Computed values

When Pb(In) in InMgF5 in No. 15 (1 in 4) is calculated with r2SCAN+rVV10, the computed largest energy gap near the Fermi level is 3.194 eV and the computed energy gap between occupied and unoccupied states is 0.484 eV.

We ran HSE06 on P(C) (site 4 of 8) in TiSi3C4 in No. 156 (12.5% P) (remark: doubtful: the moment doesn't fit the electron count, so bands are partly filled on this k-mesh) and found that its computed largest energy gap near the Fermi level is 0.831 eV, its computed energy gap between occupied and unoccupied states is 0.000 eV, its total spin moment per cell is 0.625 Bohr magnetons and its maximum local spin moment is 0.186 Bohr magnetons.

We ran r2SCAN+D3(BJ) on Al6As5Sb in R3 and found that its computed largest energy gap near the Fermi level is 1.880 eV and its computed energy gap between occupied and unoccupied states is 1.880 eV.

When Pb(Ga) (4-fold site) in Ga2Se3 in No. 12 (1 in 12) is calculated with PBEsol+D3, the computed largest energy gap near the Fermi level is 1.142 eV and the computed energy gap between occupied and unoccupied states is 0.000 eV. Experimentally, undoped Ga2Se3 (phase not stated) has a band gap of 1.98 eV.

When neutral Va(Li) in FeLiO3 in No. 148 (40-atom cell) is calculated with HSE06, the computed largest energy gap near the Fermi level is 2.014 eV, the computed energy gap between occupied and unoccupied states is 0.000 eV, the total spin moment per cell is 1 Bohr magnetons and the maximum local spin moment is 2.789 Bohr magnetons.

We ran HSE06 on Mn(Hg) in orthorhombic HgO (1 in 16) (remark: doubtful: the moment doesn't fit the electron count, so bands are partly filled on this k-mesh) and found that its computed largest energy gap near the Fermi level is 1.645 eV, its computed energy gap between occupied and unoccupied states is 0.000 eV, its total spin moment per cell is 4 Bohr magnetons and its maximum local spin moment is 3.472 Bohr magnetons. As measured, undoped HgO (montroydite, Pnma) has a band gap of 1.9 eV.

When V substituting for Sn in BaCu2SnSe4 in Ama2 (1 in 4) is calculated with PBEsol (remark: doubtful), the computed largest energy gap near the Fermi level is 0.279 eV. In experiments on undoped BaCu2SnSe4 (Ama2), the band gap is 1.72 eV (powder).

We ran evGW0@PBEsol on BeZn3Te4 in P-43m and found that its computed largest energy gap near the Fermi level is 2.643 eV and its computed energy gap between occupied and unoccupied states is 2.643 eV.

We ran DD-RSH-CAM on hexagonal WO3 in P6/mmm and found that its computed largest energy gap near the Fermi level is 2.232 eV and its computed energy gap between occupied and unoccupied states is 2.232 eV. When WO3 (hexagonal, P6/mmm) is measured, the band gap is 2.74 eV (nanostructure, UV-vis diffuse reflectance).

When PdGeSe3 in C2/m is calculated with LDA, the computed largest energy gap near the Fermi level is 0.631 eV and the computed energy gap between occupied and unoccupied states is 0.631 eV.

When Ag3AsS4 in Pmn21 is calculated with HISS (remark: doubtful), the computed largest energy gap near the Fermi level is 2.070 eV.

When Al2CaS4 in No. 97 is calculated with PBE0, the computed largest energy gap near the Fermi level is 5.370 eV and the computed energy gap between occupied and unoccupied states is 5.370 eV. When Al2CaS4 (Fddd) is measured, the band gap is 4.83 eV (single crystal, 13 K, optical absorption).

When Nb(Bi) in Bi2SrO6 in No. 162 (25% Nb) is calculated with r2SCAN+SOC, the computed largest energy gap near the Fermi level is 1.968 eV and the computed energy gap between occupied and unoccupied states is 1.968 eV. As measured, undoped Bi2SrO6 (P-31m) has an optical gap of 2.0 eV (diffuse reflectance).

We ran r2SCAN on Pb7S4Se3 in No. 12 and found that its computed largest energy gap near the Fermi level is 0.664 eV and its computed energy gap between occupied and unoccupied states is 0.664 eV.

When In substituting for Zn in ilmenite-type ZnTiO3 in R-3 (1 in 8) is calculated with DD-RSH-CAM, the computed largest energy gap near the Fermi level is 3.676 eV, the computed energy gap between occupied and unoccupied states is 2.216 eV, the total spin moment per cell is 1 Bohr magnetons and the maximum local spin moment is 0.704 Bohr magnetons. In the lab, undoped ZnTiO3 (R-3) shows a band gap of 3.1 eV.

We ran HSE06 on an ultrathin sheet of AsP and found that its computed largest energy gap near the Fermi level is 2.499 eV and its computed energy gap between occupied and unoccupied states is 2.499 eV.

We ran AM05 on wurtzite MgTe and found that its computed largest energy gap near the Fermi level is 2.454 eV and its computed energy gap between occupied and unoccupied states is 2.454 eV. In experiments on it, the band gap is 3.49 eV (β, wurtzite, direct).

We ran B3LYP on Bi substituting for Sb in BaSrAgSb in F-43m (1 in 8) and found that its computed largest energy gap near the Fermi level is 0.989 eV and its computed energy gap between occupied and unoccupied states is 0.989 eV.

When neutral Se(i) in Ga6Se5S in No. 156 (36-atom cell) is calculated with r2SCAN+rVV10, the computed largest energy gap near the Fermi level is 1.421 eV and the computed energy gap between occupied and unoccupied states is 1.421 eV.

When neutral Va(S) (next to 4 Zn) in ordered Cd0.4Zn0.6S0.6Se0.4 in No. 8 (30-atom cell) is calculated with DD-RSH-CAM, the computed largest energy gap near the Fermi level is 2.006 eV and the computed energy gap between occupied and unoccupied states is 2.006 eV.

We ran DD-r2SCANH on neutral Va(B) in AlGaBN3 in No. 9 (36-atom cell) (remark: doubtful: the cell, or its vacuum, may be too small for this result) and found that its computed largest energy gap near the Fermi level is 2.138 eV, its computed energy gap between occupied and unoccupied states is 2.138 eV, its total spin moment per cell is 1 Bohr magnetons and its maximum local spin moment is 0.618 Bohr magnetons.

When a neutral Cu interstitial in La3MoO6 in R-3 (40-atom cell) is calculated with r2SCAN+D3(BJ) (remark: not the ground state; doubtful), the computed largest energy gap near the Fermi level is 0.574 eV.

We ran HSE06 on Sn(Al) in ordered In0.25Ga0.25Al0.5N in No. 121 (1 in 8) and found that its computed largest energy gap near the Fermi level is 2.576 eV and its computed energy gap between occupied and unoccupied states is 0.000 eV.

We ran vdW-DF-cx on chalcopyrite GaCuTe2 and found that its computed largest energy gap near the Fermi level is 0.412 eV and its computed energy gap between occupied and unoccupied states is 0.412 eV. Experimentally, it has a band gap of 1.23 eV (chalcopyrite).

We ran r2SCAN on HfV2MgO6 in No. 146 and found that its computed largest energy gap near the Fermi level is 0.383 eV and its computed energy gap between occupied and unoccupied states is 0.073 eV.

When Cd3Zn3S2Se4 in P3m1 is calculated with vdW-DF-cx, the computed largest energy gap near the Fermi level is 0.679 eV and the computed energy gap between occupied and unoccupied states is 0.679 eV.

We ran r2SCAN0 on InVF3 in No. 221 and found that its computed largest energy gap near the Fermi level is 3.474 eV, its computed energy gap between occupied and unoccupied states is 3.474 eV and its maximum local spin moment is 2.462 Bohr magnetons.

When neutral Va(O) (site 4 of 4) in Sc2YLaO6 in No. 31 (40-atom cell) is calculated with vdW-DF, the computed largest energy gap near the Fermi level is 2.877 eV and the computed energy gap between occupied and unoccupied states is 1.174 eV.

When Te(Cl) (site 2 of 2) in ZrCs2I3Cl3 in No. 42 (16.7% Te) is calculated with LDA (remark: doubtful: the moment doesn't fit the electron count, so bands are partly filled on this k-mesh), the computed largest energy gap near the Fermi level is 0.985 eV and the computed energy gap between occupied and unoccupied states is 0.000 eV.

When ordered AlP0.5As0.5 in No. 146 is calculated with HISS, the computed largest energy gap near the Fermi level is 1.810 eV and the computed energy gap between occupied and unoccupied states is 1.810 eV.

When Cd(Hg) in HgCu2SiS3Te in No. 8 (1 in 4) is calculated with B1WC, the computed largest energy gap near the Fermi level is 1.325 eV and the computed energy gap between occupied and unoccupied states is 1.325 eV.

We ran HSE06+D3 on neutral I(Cl) (site 2 of 3) in ordered BeCl1.5I0.5 in No. 8 (36-atom cell) and found that its computed largest energy gap near the Fermi level is 6.214 eV and its computed energy gap between occupied and unoccupied states is 6.214 eV.